Computed values

formula, space group, system, functional, remark, result, measured
MnFe2, P-3m1, -, WC, -, density of states within about 0.2 eV of the Fermi energy 1.281 states/eV per atom; average Fermi velocity 2.703 10⁵ m/s; spin polarization P close to the Fermi level 51.08 %; maximum spin magnetic moment on a single atom 2.070 Bohr magnetons, -
Y2CrMnO6, "P-6m2, No. 187", -, GGA-PBE, -, magnetic moment per atom 0.70 μ_B/atom, -
WOSe, P-6m2, -, rev-vdW-DF2, -, average volume per atom 15.7 Å3/atom, -
InGaN2, "P3m1, No. 156", biaxially strained by +1.5% in the (0001) plane, GFN1-xTB (tight binding), without LO-TO splitting, highest Γ-point phonon frequency 458 cm^-1, -
wurtzite InN, P63mc, -, PET-OMat-S+D3(BJ) (machine-learned potential), -, average volume per atom 15.7 Å3/atom, volume = 15.39 Å³/atom (diffraction)
Nb5S4, "I4/m, No. 87", -, vdW-DF, -, density of states within about 0.2 eV of the Fermi energy 0.550 states/eV per atom, -
In5AlP4As2, "Cm, No. 8", -, GGA-PBEsol, -, harmonic average of the effective mass of holes over crystal directions 0.103 mₑ, -
Sc2In3Al2N7, "R3m, No. 160", +0.5% uniaxial deformation along [0001], GGA-PBEsol, -, average volume per atom 11.0 Å3/atom, -
BaI2, "Fm-3m, No. 225", -, PET-MAD-S 1.6 (machine-learned potential), -, average volume per atom 47.6 Å3/atom, BaI2 (Pnma): volume = 42.18 Å³/atom (diffraction)
In2GaAlO6, "Cm, No. 8", biaxially strained by +2% in the (001) plane, GGA-PBEsol, -, average electron effective mass 0.21 mₑ, -
Pb2TeS, "R-3m, No. 166", -, CHGNet 0.3.0 (machine-learned potential), -, average volume per atom 31.0 Å3/atom, -
Pb2AlNbO6, "P4/mmm, No. 123", -, revTPSS, -, calculated Eg^dir 0.777 eV, -